Computed values

Zr3In in Pm-3n, no. 223 | r2SCAN | volume 22 Å³ per atom [experimental value: Zr3In (Pm-3m): volume = 22.18 Å³/atom (diffraction)]
Ta2VFe in P4/mmm, no. 123 | PET-OMat-S (machine-learned potential) | volume 15 Å³ per atom
BaSrCu2Si4 in Amm2, 1 + 1 superlattice | MACE-MPA-0 (machine-learned potential) | volume 20 Å³ per atom
ordered Ba0.5Sr0.5Zn2Bi2 in P4/mmm, no. 123, (1,1) superlattice | r2SCAN | volume 28 Å³ per atom
ordered AgAl0.5Ga0.5O2 in P-6m2, no. 187, (2,2) superlattice | PBEsol | volume 11 Å³ per atom
ordered BaAl0.5Ga0.5SnH in P3m1, no. 156, (1,1) superlattice | PBEsol | volume 23 Å³ per atom
Au8CuAgIn2 in Pmmm, no. 47, (1,1) superlattice | PET-OMat-S (machine-learned potential) | volume 18 Å³ per atom
Mo in Im-3m | PBEsol | volume 15 Å³ per atom [experimental value: volume = 15.58 Å³/atom (diffraction)]